Computed values

## CrSeBr [P3m1], sheet, 3 layers
LDA results
largest atomic spin magnetic moment: 2.857 Bohr magnetons
magnetocrystalline anisotropy per atom (positive favours an easy axis over an easy plane): -0.001 meV/atom
E_MCA/A of the film (> 0 for easy axis): -0.018 mJ/m²
orbital magnetic moment of the most magnetic element: 0.009 Bohr magnetons

## SrMoNiP2 (100) [I-4m2], 3.9 Å film
PBEsol+SOC results
remark: doubtful: differences from other cells or methods may come from unequal k-meshes, smearings or other settings
largest atomic spin magnetic moment: 1.191 Bohr magnetons

## Sr4IrO6 [R-3c]
PBEsol results
largest atomic spin magnetic moment: 0.484 Bohr magnetons

## gallium antimonide, Mn dopant on a Ga site, 1 in 16
r2SCAN results
largest atomic spin magnetic moment: 4.224 Bohr magnetons

## Ba2WO5 [Pnma], Ru dopant on a W site, 1 in 4
r2SCAN results
remark: doubtful
largest atomic spin magnetic moment: 1.050 Bohr magnetons

## Co5GaAl4 (110) [P4/mmm], 4.0 Å film
HSE06 results
largest atomic spin magnetic moment: 1.787 Bohr magnetons

## Pb2CoTeO6 [C2/m]
r2SCAN results
largest atomic spin magnetic moment: 2.635 Bohr magnetons
measured: Pb2CoTeO6 (monoclinic ordered double perovskite, P21/c): ordered moment = 2.43 μB (for Co, 5 K, neutron powder diffraction)

## NaNdSe2 [R-3m]
PBEsol+SOC results
largest atomic spin magnetic moment: 2.866 Bohr magnetons
maximum magnitude of the site-projected orbital moment: 1.864 Bohr magnetons

## TaIrCo4 [F-43m], neutral Co vacancy, 24-atom cell
HSE06 results
largest atomic spin magnetic moment: 2.186 Bohr magnetons

## CeAgGe, thin film exposing the (11-20) face, about 9 Å thick, with Nd for the outermost Ce
PBEsol results
largest atomic spin magnetic moment: 3.384 Bohr magnetons

## MnFe3 (0001) [P63/mmc], 9.7 Å film
r2SCAN results
largest atomic spin magnetic moment: 4.072 Bohr magnetons

## TmC3O6H3 [R3m]
HSE06 results
largest atomic spin magnetic moment: 1.988 Bohr magnetons